Computed values

Within r²SCAN+rVV10, trigonal NaPrCl<sub>4</sub> in P3 is found to have a density of 3.64 g/cm³ and an energy above competing phases of 6 meV/atom.

Within r2SCAN meta-GGA, PtGe4S4 in I-4 is found to have a calculated least direct gap of 0.57 eV.

tetragonal LaYbInH<sub>2</sub> in I4mm was studied in r2SCAN meta-GGA, where its density equals 7.24 g/cm³, its energy above competing phases equals 1 meV/atom, its cohesive energy equals 3.30 eV/atom and its states at Fermi level equals 0.67 per eV per atom.

hexagonal KBN in P-6 was studied in r2SCAN meta-GGA, where its net magnetic moment equals 0.0 μB per atom.

rhombohedral RbLaO<sub>2</sub> in R-3m was studied in HSE06 hybrid DFT (remark: without LO-TO splitting), where its highest zone-center phonon frequency equals 423 cm⁻¹.

Within r²SCAN+rVV10, tetragonal Li<sub>2</sub>SO<sub>4</sub> (lithium sulphate) in I4/m is found to have a volume of 14 Å³ per atom. In the lab, Li2SO4 (P21/c) shows a volume of 11.70 Å³/atom (diffraction).

hexagonal Li<sub>6</sub>PdPt<sub>2</sub> in P6/mmm was studied in r²SCAN+rVV10, where its volume equals 13 Å³ per atom.

Within r²SCAN+rVV10, hexagonal Ba<sub>2</sub>AcAu<sub>3</sub>Si<sub>3</sub> in P6<sub>3</sub>/mmc is found to have a volume of 26 Å³ per atom.

Within r²SCAN+D4, monoclinic AuOBr in C2/c is found to have a quadrupole resonance frequency of ⁷⁹Br of 270.9 MHz.

Within r2SCAN meta-GGA, tetragonal La<sub>4</sub>RuPb<sub>2</sub> in I-42d is found to have a volume of 32 Å³ per atom.

Within HSE06 hybrid DFT, triclinic SiP<sub>2</sub>OF<sub>2</sub> in P1 is found to have a calculated band gap of 1.5 eV.

monoclinic Tl<sub>2</sub>VO<sub>2</sub>F<sub>3</sub> in Cm was studied in r2SCAN meta-GGA, where its electronic permittivity equals 3.32, its lowest optical vibration at Γ equals 31 cm⁻¹ and its highest vibration at Γ, with the longitudinal shift equals 931 cm⁻¹.

tetragonal BaScO<sub>2</sub>F in P4/mmm was studied in HSE06+D3, where its calculated least direct gap equals 5.32 eV, its density equals 5.54 g/cm³ and its energy above competing phases equals 81 meV/atom.

Within r²SCAN+rVV10, monoclinic Hg<sub>2</sub>I<sub>2</sub>ClF in Cm is found to have a net magnetic moment of 0.0 μB per atom.

Within G₀W₀@r²SCAN, orthorhombic ScO(OH) (scandium oxyhydroxide) in Pmn2<sub>1</sub> is found to have a least direct gap by G0W0 from r2SCAN of 7.46 eV and an excess of the least direct gap over the band gap by G0W0 from r2SCAN of 0.17 eV.

tetragonal ThRhIn<sub>5</sub> in P4/mmm was studied in r2SCAN meta-GGA, where its density equals 9.03 g/cm³, its energy above competing phases equals -20 meV/atom, its cohesive energy equals 3.84 eV/atom and its states at Fermi level equals 0.52 per eV per atom.